Calculated properties

Task: estimate the DFT-LDA result for the (11-20) surface plane of Al3 As1 P1 Sb1 (space group P3m1) (d<sub>slab</sub> = 4.1 Å) (remark: doubtful: it includes the strain energy of another functional's geometry).
Answer: γ<sub>surf</sub> 0.67 J/m^2

Q: What does MACE-MPA-0 (machine-learned potential) give for Al1 N3 Sc1 Y1 (space group P3m1)?
A: The V/N is 11.6 Å3/atom.

Task: estimate the DFT (PBEsol) result for a Bi dopant on a W site (Bi<sub>W</sub>) in Mo1 Ta2 W1 (space group C2/m) (Bi doping level: 12.5%).
Answer: unit cell dimension a 5.615 Å, b-axis length 9.008 Å, length of lattice vector c 2.815 Å, mean dopant-site bond length (CN = 8) 2.875 Å and change in cell volume per atom 1.556 %

Task: estimate the r2SCAN+rVV10 result for a nanosheet of gold(I) iodide (space group P4<sub>2</sub>/ncm) (layer count 1).
Answer: harmonic mean of the directional hole effective masses 0.410 m0

Task: estimate the DFT (PBEsol) result for Co3 Fe2 Mn1 P3 (space group Amm2).
Answer: formation energy from the elements -0.67 eV atom⁻¹

Task: estimate the RPBE result for the (010) surface plane of zinc germanium nitride (space group P2<sub>1</sub>/c) (d<sub>slab</sub> = 12.7 Å).
Answer: electron affinity (EA) 3.95 eV

Q: What does DFT (PBEsol) give for tetragonal WO3 (space group P4/ncc)?
A: The unit cell dimension a is 5.249 Å and the length of lattice vector c is 7.871 Å.
In experiments on it, a = 5.288, c = 7.863 Å (diffraction).

Q: What does DFT (PBEsol) give for the (010) surface of Au3Ag (space group C2/m) (5.7 Å film)?
A: The vacuum work function is 4.85 eV.